Compound	Space group	System	Method	Remark	Result	measured
cubic BaSnO3	-	at 20 GPa	PET-OMAD-S (machine-learned potential)	-	bulk modulus 242 GPa	BaSnO3 (cubic, Pm-3m) at ambient pressure: bulk modulus 146 GPa (ceramic)
Ti2CN	R3m	on the lattice of Hf2CN	DFT (r2SCAN)	-	resistivity times mean free path, ρλ (in the basal plane) 14.79 10⁻¹⁶ Ω m²; resistivity times mean free path, ρλ (along c) 14.38 10⁻¹⁶ Ω m²	-
trigonal Pb2SnS2Se	P-3m1	-	rev-vdW-DF2	-	volume 27.7 Å³ per atom	-
CdTe	-	+0.5% biaxial strain in the (001) plane	mBJ	-	hole mass (harmonic mean over directions) 0.299 m_e	unstrained CdTe (F-43m): hole mass 0.72 m_e
delta′-NbN	P63/mmc	+2% biaxial strain in the (0001) plane	PET-MAD-S 1.6 (machine-learned potential)	without LO-TO splitting	top optical phonon 662 cm⁻¹	-
rock-salt SrS	-	+1.5% shear strain between [001] and [110]	GLLB-SC	-	hole mass (harmonic mean over directions) 0.643 m_e	-
rutile MgF2	P42/mnm	+1% uniaxial strain along [001]	PBEsol+D3	-	theoretical band gap 6.66 eV	unstrained MgF2 (P42/mnm): band gap 12.2 eV
hexagonal YSi2	P6/mmm	-	DFT-PBE	-	density of states within about 0.2 eV of the Fermi level 0.614 states/eV per atom; mean Fermi velocity 6.670 10⁵ m/s	-
tetragonal LaPd2Ge2	I4/mmm	-	MACE-MPA-0 (machine-learned potential)	-	volume 19.7 Å³ per atom	-
MgO	-	at 3 GPa	DFT-PBE	-	volume 9.4 Å³ per atom	MgO (Fm-3m) at ambient pressure: volume 9.34 Å³/atom (300 K, diffraction)
cubic Zn4Se3S	P-43m	-	DFT-PBE	-	theoretical band gap 1.31 eV	-
rock-salt MgSe	Fm-3m	-	PET-OMAD-S (machine-learned potential)	-	Poisson's ratio (Hill average) 0.226; longitudinal speed of sound in a polycrystal 5.307 km/s; transverse speed of sound in a polycrystal 3.157 km/s; elastic Debye temperature 382.1 K	-
tetragonal GaCu2	I4/mmm	-	DFT-PBEsol	-	energy of formation -0.09 eV per atom	-
tetragonal ZrRuN	P4/nmm	on the lattice of ZrWN	DFT-PBEsol	-	mean distance to the nearest neighbour 2.114 Å; mean distance from the Ru site to its 5 nearest neighbours 2.156 Å	-
trigonal TaMoN	P3m1	-	PET-OMat-S (machine-learned potential)	without LO-TO splitting	top optical phonon 476 cm⁻¹	-
SrPb	Cmcm	on the lattice of SrSn	DFT-PBEsol	-	theoretical band gap 0.00 eV	-